First-principles data

We ran PET-MAD-S 1.6 (machine-learned potential) on PbSiGe₂ in Pmm2 (+1.6% uniaxial strain along [100], other dimensions held) and found that its energy relative to the unstrained cell is 2.096 meV/atom and its uniaxial stress, positive in tension is 1.562 GPa. We ran PBEsol on cotunnite (lead chloride) in Pnma (+2.25% biaxial strain in the (010) plane, other dimensions held) (remark: doubtful) and found that its hole mass (harmonic mean over directions) is 5.982 m_e. We ran PBEsol on nickel oxide (NiO) in R3̄m and found that its shear modulus (Hill average) is 77.28 GPa, its Young's modulus (Hill average) is 207.9 GPa, its elastic constant C11 is 324.6 GPa, its elastic constant C12 is 165.7 GPa, its elastic constant C13 is 186.3 GPa and its elastic constant C33 is 288.4 GPa. In experiments on NiO (R-3m), the shear modulus is 90.5 GPa (trigonal, single crystal, 296 K, Hill average from single-crystal constants, ultrasonic pulse) and the Young's modulus is 231.9 GPa (single crystal, 298 K, Voigt-Reuss-Hill average of measured pseudocubic elastic constants). When tetragonal rutile tin dioxide (-0.75% uniaxial strain along [001]) is calculated with rigid-ion Morse (force field), the energy relative to the unstrained cell is 0.751 meV/atom and the uniaxial stress, positive in tension is -2.659 GPa. We ran SevenNet-l3i5 (machine-learned potential) on chalcopyrite magnesium silicon nitride in I4̄2d and found that its lowest optical phonon at the zone centre (negative if imaginary) is 291.2 cm⁻¹. We ran r²SCAN on KAgCl2 in P-3m1 and found that its formation energy is -1.37 eV per atom. When ScLi in Pm3̄m is calculated with PET-MAD-S 1.6 (machine-learned potential), the longitudinal speed of sound in a polycrystal is 6.473 km/s, the transverse speed of sound in a polycrystal is 3.312 km/s and the elastic Debye temperature is 399.1 K. We ran PBEsol on ZrHfPb₂O₆ in I4mm and found that its volume is 14.2 Å³ per atom. When Co₃TaLi₄O₈ in R3̄m (-4.5% uniaxial strain along [0001]) is calculated with PBEsol (remark: doubtful), the energy relative to the unstrained cell is 11.86 meV/atom. We ran GW (G0W0 from PBE) on antiperovskite Na₃OI (-2.4% biaxial strain in the (001) plane) and found that its calculated band gap is 3.35 eV. We ran SCAN on Sn₃HfO₈ in Cmmm (at 4.5 GPa) and found that its mean electron effective mass is 0.23 electron masses. We ran PBE+D3(BJ) on PtHfS₄ in P2/m (-1.5% uniaxial strain along [001]) and found that its mean electron effective mass is 0.45 electron masses. When scandium tantalate (ScTaO₄) in P4̄m2 is calculated with SevenNet-l3i5 (machine-learned potential) (remark: without LO-TO splitting), the highest zone-center phonon frequency is 672 cm⁻¹. We ran LDA on PtNbSi₂ in P4/mmm and found that its volume is 14.2 Å³ per atom. When W3ReS8 in P-6m2 is calculated with PBE+D3(BJ), the density of states within about 0.4 eV of the Fermi level is 0.248 states/eV per atom. We ran PBE on thallium hexachlorostannate (Tl₂SnCl₆) in Fm3̄m and found that its volume is 29.9 Å³ per atom. As measured, it has a volume of 27.53 Å³/atom (diffraction). When Zn2Cd4SeTe5 in Pmm2 is calculated with PBEsol, the formation energy is -0.40 eV per atom. When Ti₈LiO₁₃ in R3̄ (at 8 GPa) is calculated with PBEsol, the change in volume is -4.207 %. When InAlSb2 in I-42d is calculated with PET-MAD-S 1.6+D3(BJ) (machine-learned potential), the volume is 31.6 Å³ per atom. When ZnMgSiGeO₆ in R3 (+1% uniaxial strain along [0001]) is calculated with RPBE (remark: doubtful), the hole mass (harmonic mean over directions) is 2.224 m_e. When K2ReCl3Br3 in R3m (+3% shear strain between [0001] and [1-100]) is calculated with PBEsol, the largest spin moment on one atom is 2.324 μB. When AlGa₅As₆ in Cm is calculated with SevenNet-0 (machine-learned potential), the formation energy is -0.38 eV per atom. We ran PET-OMat-S (machine-learned potential) on AlFe₃B in Pm3̄m and found that its formation energy is -0.15 eV per atom. We ran PW91 on BC₂N in P222₁ and found that its calculated smallest direct gap is 2.237 eV. We ran PBEsol on fergusonite yttrium niobate and found that its volume is 12.1 Å³ per atom. Experiment gives it a volume of 12.22 Å³/atom (diffraction). When CoRuMoTa in Pmmm is calculated with PET-OMat-S (machine-learned potential) (remark: without LO-TO splitting), the highest zone-center phonon frequency is 233 cm⁻¹. We ran RPBE on cubic barium titanate in Pm3̄m (-1.2% biaxial strain in the (001) plane) and found that its calculated band gap is 1.68 eV. Experimentally, unstrained BaTiO3 (Pm-3m) has a band gap of 3.41 eV (thermal gap from high-temperature equilibrium conductivity (above 600 C), conductivity minimum vs PO2). When VNbTa₂C₃ in R3m is calculated with MACE-MPA-0 (machine-learned potential), the elastic constant C11 is 514.0 GPa, the elastic constant C12 is 194.5 GPa, the elastic constant C13 is 189.7 GPa, the elastic constant C33 is 337.1 GPa and the elastic constant C44 is -11.68 GPa. When Zn₅CdSeTe₅ in P3m1 (+2.4% biaxial strain in the (11-20) plane) is calculated with Stillinger-Weber (force field), the volume is 28.9 Å³ per atom. We ran PBE+D3(BJ) on bismuth selenochloride (BiSeCl) in Pnma (on the lattice of BiSCl) and found that its mean distance to the nearest neighbour is 2.813 Å and its mean distance from the Se site to its 3 nearest neighbours is 2.782 Å. When Ti₄Si₃Ge in P2/m (+0.5% biaxial strain in the (001) plane) is calculated with PBEsol, the density of states within about 0.2 eV of the Fermi level is 0.541 states/eV per atom. We ran PBEsol on CrTaN2 in P4/mmm (no spin) and found that its density of states within about 0.4 eV of the Fermi level is 1.018 states/eV per atom.